First-principles data

zinc gallium aluminum sulfide ZnGaAlS4 (I-4, #82), +2.4% biaxial strain in (001), no Poisson relaxation | PBEsol+D3(BJ) | mh* (harmonic average over directions): 0.599 m_e
Cd2GeSe4 (I-4) | MS1 | mh* (harmonic average over directions): 0.347 m_e
C9H5F3MoO3 (P1, #1), P = 8 GPa | r²SCAN+D3(BJ) (remark: doubtful) | mh* (harmonic average over directions): 4.581 m_e
Ba3CaW2O6F8 (P1) | r2SCAN meta-GGA (remark: doubtful) | mh* (harmonic average over directions): 4.829 m_e
magnesium cadmium zinc telluride MgCd4Zn3Te8 (P3m1, #156) | DFT-LDA | mh* (harmonic average over directions): 0.203 m_e
CS2 (Cmce, #64), P = 3 GPa | rVV10 | mh* (harmonic average over directions): 0.743 m_e
Al2TeS4 (C2/m), +1.5% shear strain between [010] and [100] | GLLB-SC | mh* (harmonic average over directions): 1.128 m_e
strontium lead telluride SrPb5Te6 (C2/m, #12) | MS1 | mh* (harmonic average over directions): 0.205 m_e
C6Al2Cl10N2Se4 (P-1, #2) | r²SCAN+D3(BJ) (remark: doubtful) | mh* (harmonic average over directions): 4.496 m_e
rubidium copper fluoride RbCuF6 (R-3m, #166), in the unit cell of RbAgF6 | r2SCAN meta-GGA | mh* (harmonic average over directions): 4.733 m_e
C8H18As2O4 (C2/m), at 4 GPa | r²SCAN+D4 (remark: doubtful) | mh* (harmonic average over directions): 3.312 m_e
LaOH (F-43m) | HSEsol (remark: doubtful) | mh* (harmonic average over directions): 1.269 m_e
MgBe3Ge4P8 (C2), -0.75% biaxial strain in the (001) plane | r2SCAN meta-GGA | mh* (harmonic average over directions): 0.319 m_e | strain energy: 1.317 meV per atom | ⟨σ∥⟩ (tension positive): -1.444 GPa
Cs2AgBiCl6 double perovskite (Fm-3m, #225), biaxial ε∥ = -2.25%, (001) plane | SCAN+rVV10 | mh* (harmonic average over directions): 0.400 m_e
AlSiO3 (P-31m, #162) | DFT (PBEsol) | mh* (harmonic average over directions): 0.819 m_e
C26H16Se2 (P2/c, #13) | HLE16 (remark: doubtful) | mh* (harmonic average over directions): 5.867 m_e
B6NP5 (Pmm2, #25), +3% biaxial strain in (001), no Poisson relaxation | DFT-LDA | mh* (harmonic average over directions): 0.303 m_e
Cd2Hg2SSe3 (P3m1, #156) | MVS | mh* (harmonic average over directions): 0.322 m_e
β-SnSe (Cmcm, #63), +2% [001] uniaxial strain, lateral dimensions fixed | r²SCAN+rVV10 | mh* (harmonic average over directions): 0.109 m_e | strain energy: 2.530 meV per atom | tension-positive uniaxial stress: 1.554 GPa; vs measured: unstrained SnSe (Pnma): hole mass 0.35 m_e (photoemission)
Cd3Zn5S4Se4 (P3m1, #156), P = 6 GPa | r2SCAN meta-GGA | mh* (harmonic average over directions): 0.442 m_e
A-Gd2O3 | DFT (PBEsol) | mh* (harmonic average over directions): 1.014 m_e | maximum site-projected spin moment: 6.778 μ_B
Ta2O5 (C2/m), -1.5% biaxial strain in the (010) plane | DFT (PBEsol) | mh* (harmonic average over directions): 1.247 m_e | strain energy: 3.941 meV per atom | ⟨σ∥⟩ (tension positive): -2.172 GPa
C6H6N4O2 (P-1, #2), biaxial ε∥ = -2%, (100) plane | r²SCAN+D3(BJ) (remark: doubtful) | mh* (harmonic average over directions): 4.132 m_e
Mo4Te7Se (Cm, #8), -3.6% biaxial strain in (100), no Poisson relaxation | r²SCAN+rVV10 (remark: doubtful) | mh* (harmonic average over directions): 0.799 m_e